First-principles data

Formula	Symmetry	Case	expt.	Theory	Remark	Volume per atom [Å^3/atom]
In2TaNbO8	I-4m2	-	-	MACE-MPA-0 (machine-learned potential)	-	12.7
In3Al2P3As2	Cm	+1.5% biaxial strain in the (001) plane	-	PET-OMat-S (machine-learned potential)	-	25.5
WMoIrAg	Pmm2	-	-	SevenNet-0 (machine-learned potential)	doubtful: it relaxed to a cell whose proportions differ from the given one's by over 8%	15.7
2H-WSe2	P63/mmc	-1% biaxial strain parallel to (0001)	unstrained WSe2 (P63/mmc): volume 20.26 Å³/atom (diffraction)	DFT-LDA	-	19.3
FeIr3	Pm-3m	-	-	DFT (PBE)	not the ground state	14.0
Sc2LuAlO6	R3	-	-	r2SCAN meta-GGA	-	11.2
TiMo3Se8	Imm2	-	-	r2SCAN+rVV10	-	21.0
TaReS4	P-6m2	-	-	rev-vdW-DF2	-	18.5
PbSi5Ge6	C2	-	-	GFN1-xTB (tight binding)	-	24.4
rutile (TiO2)	-	-1.2% biaxial strain parallel to (110)	unstrained TiO2 (P42/mnm): volume 10.38 Å³/atom (diffraction)	GFN1-xTB (tight binding)	-	9.1
ordered SnS1.25Se0.75	R3m	-	-	PET-OMAD-S (machine-learned potential)	-	24.1
Ge2BC2	I4/mmm	-	-	DFT (PBE)	-	12.7